Calculations on SiO2 with the CAN topology and 2 –CF2– linkages with PBE perturbation theory for the electronic part and Born charges, with r2SCAN-D4 force constants yield a static relative permittivity of 3.34. Calculations on Si: the Si(001) surface with 3 Ge and 1 Si added, structure 398a27 with r2SCAN yield a relative energy (starting structure = 0) of -2.03 eV. Calculations on GeS (Pca21) with rev-vdW-DF2 yield a crystallographic density Dx of 4.09 g/cm3 and a formation energy with respect to competing phases of 33 meV atom⁻¹. When GeS (amorphous) is measured, the density is 3.31 g/cm³ (freshly precipitated powder). With r2SCAN, we obtain for Ti2IrCuSn2 (I-42d) a total magnetic moment per atom of 0.00 μB per atom. Calculations on Ce2Ru2Al (Cmce) with r2SCAN (remark: the magnetic order is undecided) yield a largest site-resolved magnetic moment of 0.17 Bohr magnetons, a magnetisation μ0M of 0.05 T, a modulus of the electron spin polarization P(EF) of 2 % and an E(lowest non-FM order) − E(FM) of 1 meV per magnetic atom. Calculations on AcS (P-6m2) with r2SCAN+rVV10 yield a total magnetic moment per atom of 0.00 μB per atom. Calculations on BaDy2NiO5 (Immm) with r2SCAN (remark: 4f moments left out) yield a largest site-resolved magnetic moment of 1.53 Bohr magnetons, a magnetisation μ0M of 0.00 T and an E(lowest non-FM order) − E(FM) of -88 meV per magnetic atom. With r2SCAN+rVV10, we obtain for BaPb4Cl10 (R-3m) a ΔHf of -1.74 eV atom⁻¹. Calculations on TiGeO4 (P21/c) with HSE06 yield a theoretical bandgap of 3.23 eV. With r2SCAN+rVV10, we obtain for Li3TaTe4 (P-43m) a total magnetic moment per atom of 0.00 μB per atom. With r2SCAN+rVV10, we obtain for BaSiN2 (Cmce) a total magnetic moment per atom of 0.00 μB per atom. With PBE, we obtain for Ca3Ir (Pm-3m) a theoretical bandgap of 0.00 eV. With r2SCAN+rVV10, we obtain for the (11-20) surface of Ga2SeS (R3m) a semilocal IP of 5.04 eV and a semilocal EA of 3.57 eV. Calculations on PaC (P63/mmc) with r2SCAN+rVV10 yield a total magnetic moment per atom of 0.00 μB per atom. Calculations on LaSbS (I4/mmm) with r2SCAN+rVV10 yield a ΔHf of -1.84 eV atom⁻¹. With a learned potential, on slabs that it relaxed and DFT didn't, we obtain for Zr2SnH3 (P-3m1) a weighted surface energy ⟨γ⟩ from the Wulff construction (slabs optimised with an ML potential, not with DFT) of 1.17 J/m², an area fraction of the dominant facet family in the Wulff shape (MLIP-relaxed slabs, no DFT relaxation) of 38 %, a flatness of the Wulff construction from slabs optimized with a machine-learned interatomic potential and not with DFT of 1.5, an elongation of the Wulff polyhedron based on surface slabs relaxed by a machine-learned force field instead of DFT of 1 and a sphericity of the equilibrium crystal shape from slabs relaxed with a machine-learning potential rather than DFT of 0.87. Calculations on LiB4O2N3 (Fmm2) with r2SCAN+rVV10 yield a crystallographic density Dx of 2.13 g/cm3, a formation energy with respect to competing phases of 180 meV atom⁻¹ and a cohesive energy of 6.37 eV atom⁻¹. Calculations on SrPd2P2 (P4/nmm) with r2SCAN yield an atomic volume of 18.1 Å³/atom. In experiments on SrPd2P2 (I4/mmm), the volume is 17.48 Å³/atom (diffraction). Calculations on Pd2PtZn3 (Cmmm) with r2SCAN yield a crystallographic density Dx of 11.95 g/cm3, a formation energy with respect to competing phases of 0 meV atom⁻¹, a cohesive energy of 3.66 eV atom⁻¹ and a total DOS at the Fermi energy of 0.20 per eV per atom. Calculations on EuGaSiH (P3m1) with r2SCAN (remark: the magnetic order is undecided) yield a total magnetic moment per atom of 1.75 μB per atom. With HSE06, we obtain for CeRhAs (Pnma) a theoretical lowest direct bandgap of 0.61 eV. With VASP (PBE-TS), we obtain for GaPO4 in the laumontite (LAU) framework at 3 bar and 380 K (single-gas Cl2 adsorption) a heat of adsorption Q_ads of 47.5 kJ/mol and an intracrystal diffusional barrier of 4.12 RT. Calculations on CoRh3O6 (P21) with r2SCAN yield an atomic volume of 9.7 Å³/atom. Calculations on the H-Si(NH)-O-Si(O)-OH surface dimer strained by +2% with PBE yield a strain and steric energy of 1.13 eV per dimer and an IE of 4.12 eV. Calculations on the (121) surface of Ba3GeO (Pnma) with r2SCAN+rVV10 (remark: perhaps lowered by a distortion) yield a surface energy per unit area of 0.60 J/m². With r2SCAN, we obtain for Cs2NbVO6 (P21) an electron self-trapping energy of 0.75 eV and an energy of the self-trapped electron level below the conduction band edge of 2.01 eV. Calculations on MgMoO3 (P-1) with r2SCAN yield an atomic volume of 10.6 Å³/atom. With r2SCAN, we obtain for KCdP (P4/nmm) a crystallographic density Dx of 3.91 g/cm3, a formation energy with respect to competing phases of -92 meV atom⁻¹ and a cohesive energy of 2.25 eV atom⁻¹. With r2SCAN+rVV10, we obtain for L10 TiGa(100) a surface energy per unit area of 2.16 J/m². Calculations on Rb2Zn3O4 (Ibam) with r2SCAN+rVV10 yield an atomic volume of 15.3 Å³/atom. With r2SCAN, we obtain for Ba4CuGaSi2 (Cm) an atomic volume of 32.5 Å³/atom. Calculations on ScGa2AlO6 (R3) with r2SCAN yield a hydrogenic donor ionization energy ED of 33.27 meV, an effective Bohr radius of a hydrogenic donor of 14.6 Å and a total (electronic + ionic) dielectric constant ε0 for screening of a point charge of 14.7.